Computed values

Q: What does DFT (r2SCAN) give for PrTh31 (space group Pm-3m, #221) (without spin polarization)?
A: The mass density is 11.79 g cm⁻³ and the N(EF) is 1.177 per eV per atom.

Task: estimate the DFT (r2SCAN) result for Ba2IrO4 (space group I4/mmm, #139).
Answer: mass density 8.20 g cm⁻³, E_compound − E_competing phases 14 meV per atom, atomisation energy per atom 5.35 eV per atom and N(EF) 0.38 per eV per atom

Task: estimate the r2SCAN+rVV10 result for cubic Sc2O3 (space group Ia-3) (no spin).
Answer: mass density 3.88 g cm⁻³ and atomisation energy per atom 7.31 eV per atom
As measured, Sc2O3 (Ia-3) has a density of 3.864 g/cm³ (powder, given as specific gravity) and a cohesive energy of 7.03 eV per atom (with the zero-point motion left in, extrapolated to 0 K, from enthalpies of formation and atomisation).

Q: What does DFT (r2SCAN) give for BaMg6Zn4 (space group P-6m2, #187)?
A: The mass density is 3.77 g cm⁻³, the E_compound − E_competing phases is 9 meV per atom, the atomisation energy per atom is 1.80 eV per atom and the N(EF) is 0.39 per eV per atom.

Q: What does r2SCAN+rVV10 give for ZnIrB4C16N16 (space group C2/m, #12)?
A: The mass density is 2.12 g cm⁻³, the E_compound − E_competing phases is 598 meV per atom and the atomisation energy per atom is 5.90 eV per atom.

Q: What does DFT (r2SCAN) give for Zr3Ir (space group I-42m)?
A: The mass density is 9.30 g cm⁻³, the E_compound − E_competing phases is 1 meV per atom, the atomisation energy per atom is 6.62 eV per atom and the N(EF) is 1.00 per eV per atom.

Task: estimate the r2SCAN+rVV10 result for CdAu2GeTeSe3 (space group Cm).
Answer: mass density 7.40 g cm⁻³, E_compound − E_competing phases 147 meV per atom and atomisation energy per atom 3.12 eV per atom

Q: What does DFT (r2SCAN) give for TiOsGe (space group Ima2, #46)?
A: The mass density is 11.49 g cm⁻³, the E_compound − E_competing phases is -39 meV per atom, the atomisation energy per atom is 6.14 eV per atom and the N(EF) is 0.27 per eV per atom.

Q: What does DFT (r2SCAN) give for Ba2InBi3 (space group Pnma, #62)?
A: The mass density is 7.41 g cm⁻³, the E_compound − E_competing phases is 28 meV per atom, the atomisation energy per atom is 3.01 eV per atom and the N(EF) is 0.24 per eV per atom.

Q: What does r2SCAN+U give for MgCoP2O7 (space group C2)?
A: The mass density is 3.61 g cm⁻³ and the E_compound − E_competing phases is 5 meV per atom.

Task: estimate the DFT (r2SCAN) result for lanarkite (Pb2O(SO4)).
Answer: mass density 6.95 g cm⁻³, E_compound − E_competing phases -13 meV per atom and atomisation energy per atom 4.37 eV per atom
In experiments on Pb2O(SO4) (C2/m), the density is 6.92 g/cm³ (lanarkite, single crystal, flotation).

Task: estimate the r2SCAN+rVV10 result for Li5SbO5 (space group C2/m, #12).
Answer: mass density 3.64 g cm⁻³, E_compound − E_competing phases 32 meV per atom and atomisation energy per atom 4.33 eV per atom